First-principles data

Crystal  Space group  Case  experiment  Functional  Result
Li2AgAlN2  Pmn21  at 3 GPa  -  PBE  lattice parameter a 3.191 angstrom; cell parameter along the b axis 8.177 angstrom; c 4.796 angstrom; volumetric mass density 4.692 g/cm³; mean nearest-neighbour distance 1.978 angstrom; shortest Ag nearest-neighbour distance 2.330 angstrom
ordered Sn0.2Si0.3Ge0.5  R3m  -0.75% [0001] uniaxial strain  -  PBE  lattice parameter a 4.142 angstrom; c 50.38 angstrom; volumetric mass density 4.559 g/cm³; mean nearest-neighbour distance 2.469 angstrom; shortest Sn nearest-neighbour distance 2.596 angstrom; longest Sn–neighbour distance in the first coordination sphere 2.667 angstrom
ordered SnS0.75Se1.25  Cm  -2% (100) biaxial strain  -  PBE+D3(BJ)  lattice parameter a 25.07 angstrom; cell parameter along the b axis 3.703 angstrom; c 6.402 angstrom; volumetric mass density 5.571 g/cm³; mean nearest-neighbour distance 2.629 angstrom; shortest Sn nearest-neighbour distance 2.578 angstrom
ordered Mg0.5Zn0.5O  P3m1  -0.8% (0001) biaxial strain  -  PBE  lattice parameter a 3.269 angstrom; c 15.77 angstrom; volumetric mass density 4.153 g/cm³; mean nearest-neighbour distance 1.988 angstrom; shortest Zn nearest-neighbour distance 1.992 angstrom; longest Zn–neighbour distance in the first coordination sphere 2.013 angstrom
tetragonal cesium lead iodide  -  -  a = 8.827, c = 6.299 Å (β, tetragonal perovskite, high-temperature phase)  PBE  lattice parameter a 8.838 angstrom; c 6.510 angstrom; volumetric mass density 4.707 g/cm³; mean nearest-neighbour distance 3.387 angstrom; shortest I nearest-neighbour distance 3.229 angstrom; longest I–neighbour distance in the first coordination sphere 3.255 angstrom
AlNbN2Br2  Pm  +0.5% (100) biaxial strain  -  PBE+D3(BJ)  lattice parameter a 5.631 angstrom; cell parameter along the b axis 3.277 angstrom; c 5.688 angstrom; volumetric mass density 4.896 g/cm³; mean nearest-neighbour distance 2.193 angstrom; shortest N nearest-neighbour distance 1.918 angstrom
monoclinic BaBiO3  C2/m  +0.5% biaxial strain in the (001) plane  BaBiO3 (perovskite, C2/m): a = 4.354 Å (pseudo-cubic cell parameter of monoclinic crystal, powder x-ray diffraction, on the paper's own axes); unstrained BaBiO3 (orthorhombic): density 7.88 g/cm³  r2SCAN  lattice parameter a 10.71 angstrom; cell parameter along the b axis 6.188 angstrom; c 6.206 angstrom; volumetric mass density 7.837 g/cm³; mean nearest-neighbour distance 2.264 angstrom; shortest Bi nearest-neighbour distance 2.136 angstrom
ordered Sn0.75Ge0.25O  C2/m  -  -  rev-vdW-DF2  lattice parameter a 5.394 angstrom; cell parameter along the b axis 5.382 angstrom; c 18.93 angstrom; volumetric mass density 5.956 g/cm³; mean nearest-neighbour distance 2.137 angstrom; β (conventional cell) 90.36 deg
luzonite-type In0.75Ga0.25As  P-43m  -  -  LDA  lattice parameter a 5.932 angstrom; volumetric mass density 5.678 g/cm³; mean nearest-neighbour distance 2.516 angstrom; shortest Ga nearest-neighbour distance 2.463 angstrom; longest Ga–neighbour distance in the first coordination sphere 2.463 angstrom
TaNb3As2P2  Cm  -0.8% [100] uniaxial strain  -  PBE  lattice parameter a 11.99 angstrom; cell parameter along the b axis 3.386 angstrom; c 6.876 angstrom; volumetric mass density 8.332 g/cm³; mean nearest-neighbour distance 2.560 angstrom; shortest Nb nearest-neighbour distance 2.531 angstrom
Li3LaBi2  P-3m1  +2% (0001) biaxial strain  unstrained Li3LaBi2 (P-3m1): a = 4.701, c = 7.543 Å (200 K, diffraction)  PBEsol  lattice parameter a 4.780 angstrom; c 7.376 angstrom; volumetric mass density 6.571 g/cm³; mean nearest-neighbour distance 2.953 angstrom; shortest La nearest-neighbour distance 3.328 angstrom; longest La–neighbour distance in the first coordination sphere 3.787 angstrom
K6MnTe4  P6_3mc  in the ferromagnetic phase  K6MnTe4 (P63mc): a = 10.911, c = 8.387 Å (diffraction)  PBEsol  lattice parameter a 10.84 angstrom; c 8.301 angstrom; volumetric mass density 3.148 g/cm³; mean nearest-neighbour distance 3.130 angstrom
NbWS2Se2  -  nanosheet  -  PBEsol  lattice parameter a 3.297 angstrom; cell parameter along the b axis 5.721 angstrom; mean nearest-neighbour distance 2.451 angstrom; height difference Δz between the highest and lowest atoms 3.243 angstrom
Sn3GeSi8  Cm  -1% [010] uniaxial strain  -  PBEsol  lattice parameter a 15.03 angstrom; cell parameter along the b axis 3.991 angstrom; c 9.697 angstrom; volumetric mass density 3.880 g/cm³; mean nearest-neighbour distance 2.417 angstrom; shortest Sn nearest-neighbour distance 2.538 angstrom
HfNbTi2Si4  Pmm2  at 3 GPa  -  PBE  lattice parameter a 3.645 angstrom; cell parameter along the b axis 7.569 angstrom; c 4.463 angstrom; volumetric mass density 6.467 g/cm³; mean nearest-neighbour distance 2.615 angstrom; shortest Ti nearest-neighbour distance 2.605 angstrom
InNbO2S2  P21  -1.6% biaxial strain in the (001) plane  -  PBEsol  lattice parameter a 5.656 angstrom; cell parameter along the b axis 5.594 angstrom; c 5.856 angstrom; volumetric mass density 5.466 g/cm³; mean nearest-neighbour distance 2.162 angstrom; shortest S nearest-neighbour distance 2.559 angstrom
Ru6PdNiSi4  Pm  -2.25% (001) biaxial strain  -  PBE  lattice parameter a 5.172 angstrom; cell parameter along the b axis 3.920 angstrom; c 7.642 angstrom; volumetric mass density 9.473 g/cm³; mean nearest-neighbour distance 2.419 angstrom; shortest Ni nearest-neighbour distance 2.427 angstrom
Hf10VSb5  I422  -  -  PBE  lattice parameter a 11.06 angstrom; c 5.586 angstrom
BeZnSTe  Cm  +1.6% (001) biaxial strain  -  r2SCAN  lattice parameter a 12.90 angstrom; cell parameter along the b axis 3.965 angstrom; c 6.758 angstrom; volumetric mass density 4.579 g/cm³; mean nearest-neighbour distance 2.284 angstrom; shortest S nearest-neighbour distance 2.142 angstrom
In3Ga2AlSb6  Cm  -1.5% (001) biaxial strain  -  PBEsol  lattice parameter a 22.89 angstrom; cell parameter along the b axis 4.410 angstrom; c 7.796 angstrom; volumetric mass density 5.538 g/cm³; mean nearest-neighbour distance 2.687 angstrom; shortest Al nearest-neighbour distance 2.635 angstrom
NiAgCu2  I-4m2  -  -  r2SCAN  lattice parameter a 3.709 angstrom; c 7.346 angstrom; volumetric mass density 9.649 g/cm³; mean nearest-neighbour distance 2.610 angstrom; shortest Cu nearest-neighbour distance 2.610 angstrom; longest Cu–neighbour distance in the first coordination sphere 2.623 angstrom
Mo2Re2SSe7  P3m1  -  -  r2SCAN+D3(BJ)  lattice parameter a 3.294 angstrom; c 25.48 angstrom; volumetric mass density 7.973 g/cm³; mean nearest-neighbour distance 2.499 angstrom; shortest Re nearest-neighbour distance 2.498 angstrom; longest Re–neighbour distance in the first coordination sphere 2.522 angstrom
RuCo2Ni2Si10  R-3m  +2% (0001) biaxial strain  -  PBE  lattice parameter a 3.878 angstrom; c 47.55 angstrom; volumetric mass density 4.963 g/cm³; mean nearest-neighbour distance 2.327 angstrom; shortest Ni nearest-neighbour distance 2.341 angstrom; longest Ni–neighbour distance in the first coordination sphere 2.413 angstrom
HfNbN2  Imma  -  -  PBEsol  lattice parameter a 6.275 angstrom; cell parameter along the b axis 8.867 angstrom; c 6.273 angstrom; volumetric mass density 11.40 g/cm³; mean nearest-neighbour distance 2.208 angstrom; shortest Nb nearest-neighbour distance 2.217 angstrom
CoCu  P3m1  +0.75% (0001) biaxial strain  -  PBE  lattice parameter a 2.529 angstrom; c 12.50 angstrom; volumetric mass density 8.809 g/cm³; mean nearest-neighbour distance 2.493 angstrom; shortest Co nearest-neighbour distance 2.421 angstrom; longest Co–neighbour distance in the first coordination sphere 2.580 angstrom
Ba2Hf2P3Cl3  P-6m2  -1.5% (0001) biaxial strain  -  PBEsol  lattice parameter a 6.587 angstrom; c 6.179 angstrom; volumetric mass density 5.943 g/cm³; mean nearest-neighbour distance 2.717 angstrom; shortest Hf nearest-neighbour distance 2.538 angstrom; longest Hf–neighbour distance in the first coordination sphere 2.745 angstrom
W2CoPt  Pmm2  at 2 gigapascals  -  r2SCAN  lattice parameter a 2.694 angstrom; cell parameter along the b axis 4.363 angstrom; c 4.805 angstrom; volumetric mass density 18.28 g/cm³; mean nearest-neighbour distance 2.678 angstrom; shortest Co nearest-neighbour distance 2.665 angstrom
In3GaTe4  I422  +1% biaxial strain in the (001) plane  -  r2SCAN  lattice parameter a 8.554 angstrom; c 7.155 angstrom; volumetric mass density 5.865 g/cm³; mean nearest-neighbour distance 3.018 angstrom; shortest Te nearest-neighbour distance 2.831 angstrom; longest Te–neighbour distance in the first coordination sphere 2.831 angstrom
MoF  Fm-3m  at 10 GPa  -  LDA  lattice parameter a 4.509 angstrom; volumetric mass density 8.329 g/cm³; mean nearest-neighbour distance 2.254 angstrom; mean bond length between the Mo site and its 6 nearest neighbours 2.254 angstrom
MnBi2Te4  R-3m  -  a = 4.314, c = 40.741 Å  rev-vdW-DF2  lattice parameter a 4.318 angstrom; c 41.03 angstrom; volumetric mass density 7.394 g/cm³; mean nearest-neighbour distance 2.996 angstrom; shortest Bi nearest-neighbour distance 3.058 angstrom; longest Bi–neighbour distance in the first coordination sphere 3.297 angstrom
YbSi  Cmcm  +3% (100) biaxial strain  YbSi (Cmcm): a = 4.19, c = 3.77 Å (on the paper's own axes); unstrained YbSi (Cmcm): density 8.169 g/cm³ (X-ray)  PBE  lattice parameter a 4.420 angstrom; cell parameter along the b axis 10.98 angstrom; c 3.993 angstrom; volumetric mass density 6.892 g/cm³; mean nearest-neighbour distance 2.783 angstrom; shortest Yb nearest-neighbour distance 3.079 angstrom
LaGdCuO4  I4mm  -1.5% biaxial strain in the (001) plane  -  PBE  lattice parameter a 3.904 angstrom; c 12.43 angstrom; volumetric mass density 7.428 g/cm³; mean nearest-neighbour distance 2.152 angstrom; shortest Cu nearest-neighbour distance 1.952 angstrom; longest Cu–neighbour distance in the first coordination sphere 1.952 angstrom